Simulation summary

With DFT (PBE), we obtain for Al5 Cu3 Ni2 [No. 123] an average volume per atom of 12.8 Å³/atom.
With r2SCAN meta-GGA, we obtain for In3AlN4 [Pm] a calculated density of 6.256 g/cm^3, a mean nearest-neighbour distance of 2.021 Å, an a of 5.556 Å, a unit-cell parameter b of 3.419 Å, a cell length c of 5.973 Å and a conventional unit cell angle β of 90.24 °.
With MEAM (force field), we obtain for Co1 Ni1 [No. 221] an average volume per atom of 11.0 Å³/atom.
With DFT-LDA, we obtain for Hf4 O7 S1 [No. 1] (remark: doubtful) an average electron effective mass of 2.42 m0.
Calculations on Ba1 O6 Sr1 Ti2 [No. 160] with DFT-LDA (remark: without LO-TO splitting) yield a highest phonon wavenumber at q = 0 (without LO–TO splitting) of 816 cm-1.
With HSE06@PBE, we obtain for ilmenite-type NaBiO3 a theoretical min. direct gap of 2.710 eV.
Experimentally, BaPbO3 (Imma) has a = 6.007, b = 8.476, c = 6.063 Å (diffraction, on the paper's own axes). Experimentally, unstrained BaPbO3 (perovskite, Pm-3m) has a density of 8.3 g/cm³. With r2SCAN meta-GGA, we obtain for orthorhombic BaPbO3 (under uniaxial strain of +0.5% in the [100] direction) an a of 6.083 Å, a unit-cell parameter b of 8.538 Å, a cell length c of 6.119 Å, a calculated density of 8.204 g/cm^3, a mean nearest-neighbour distance of 2.278 Å and a shortest Pb–X distance (X in the first shell) of 2.173 Å.
With CHGNet 0.3.0 (machine-learned potential), we obtain for Rh1 Si3 Tb1 [No. 107] (ε_biax = -1.5% in the (001) plane) a strain energy of 0.491 meV/atom and a direction-averaged in-plane stress σip (positive for tension) of -0.376 GPa.
With DFT (PBEsol), we obtain for α-AlH3 (+2% axial strain along [0001] at fixed cross-section) an average electron effective mass of 0.29 m0.
With DFT (PBE), we obtain for a 2D sheet of Se2 W1 an electron affinity χ of 3.62 eV.
Calculations on LiScNi2O4 [P4/nmm] with r2SCAN meta-GGA yield a maximum site-projected spin moment of 0.030 Bohr magnetons.
With PBE+U, we obtain for Eu5Co2C6 [R-3m] a net magnetization of 2.81 Bohr magnetons per atom.
With HSE06@PBE, we obtain for laurionite (HPbOCl) (+4.5% shear deformation between [001] and [010]) a theoretical band gap Eg of 4.32 eV.
Calculations on Nb3 O8 Ti1 [No. 65] with MACE-MPA-0 (machine-learned potential) yield an incompressibility of 229 GPa.
With PET-MAD-S 1.6 (machine-learned potential), we obtain for O6 Pb2 Ti1 Zr1 [No. 25] (ε_biax = -1.2% in the (010) plane) an average volume per atom of 13.6 Å³/atom.
Calculations on a 2D sheet of Bi2 In1 Sb3 Se9 with revPBE (remark: doubtful: it includes the strain energy of another functional's geometry) yield an enthalpy of formation of -0.30 eV atom⁻¹.
Calculations on SrZrO3 [Cm] with HSE06@PBE yield a theoretical band gap Eg of 5.36 eV.
When Ni (Fm-3m) is measured, the shear modulus is 76 GPa (electroformed), the Young's modulus is 199.5 GPa (293 K, unmagnetised, soft) and the C11 is 247 GPa (fcc, 300 K). Calculations on face-centered cubic Ni with DFT (PBEsol) yield a near-Fermi-level density of states (DOS, window half-width ≈ 0.2 eV) of 1.639 states/eV per atom, an average electron speed at the Fermi level of 2.893 10⁵ m/s, a spin polarization near EF of -78.91 %, a polycrystalline shear modulus in the Voigt-Reuss-Hill approximation of 108.2 GPa, an E_VRH of 280.8 GPa and an elastic stiffness c11 of 320.8 GPa.
Calculations on Ge1 Pd1 Pt1 Si1 [No. 6] with DFT (PBE) yield a near-Fermi-level density of states (DOS, window half-width ≈ 0.2 eV) of 0.246 states/eV per atom.
Calculations on Ba1 Ca1 O6 Ti2 [No. 6] with PBE0+D3(BJ) yield a theoretical min. direct gap of 4.586 eV.
With PET-OMat-S (machine-learned potential), we obtain for Nb1 Ta1 [No. 65] an incompressibility of 176 GPa.
Calculations on Fe3 S1 Se2 [No. 129] (ε_biax = +1.6% in the (001) plane) with rev-vdW-DF2 yield an average volume per atom of 17.6 Å³/atom.
Calculations on Cu1 Mg1 Na1 Te2 [No. 115] with DFT (PBEsol) yield an average volume per atom of 27.1 Å³/atom.
Calculations on Ge3 O8 Zr1 [No. 47] with rigid-ion Morse (force field) yield an average volume per atom of 10.3 Å³/atom.
With HSE06 hybrid DFT, we obtain for Ni1 O6 Sb1 V1 [No. 9] (in the unit cell of NiVBiO6) a net magnetization of 0.22 Bohr magnetons per atom.
With DFT (PBEsol), we obtain for C3 Ge1 Pb3 Sn1 [No. 25] (under uniaxial strain of -1.5% in the [100] direction) a near-Fermi-level density of states (DOS, window half-width ≈ 0.2 eV) of 0.202 states/eV per atom.
With DFT (PBE), we obtain for Ge1 N8 Si2 Sn3 [No. 5] (under uniaxial strain of +1.6% in the [010] direction) a harmonic mean of the directional hole effective masses of 1.587 m0, a strain energy of 1.112 meV/atom and a σ (uniaxial, tension positive) of 1.817 GPa.
Calculations on Bi4 S1 Sb2 Te8 [No. 12] with r2SCAN meta-GGA (remark: doubtful: it includes the strain energy of another functional's geometry) yield an enthalpy of formation of -0.23 eV atom⁻¹.
With r2SCAN meta-GGA, we obtain for Cd2 S1 Se1 [No. 156] a theoretical min. direct gap of 1.113 eV.
With r2SCAN meta-GGA, we obtain for Cu2 Mo1 Ti1 [No. 99] an enthalpy of formation of 0.11 eV atom⁻¹.
Calculations on Au1 Mn2 [No. 139] with DFT-LDA (remark: not the ground state) yield a net magnetization of 2.29 Bohr magnetons per atom.
Calculations on CuAu-I ordered InGaAs2 [P-4m2] (+1.5% biaxial strain in the (001) plane, other dimensions held) with vdW-DF-C09 (remark: without LO-TO splitting) yield a highest phonon wavenumber at q = 0 (without LO–TO splitting) of 227 cm-1.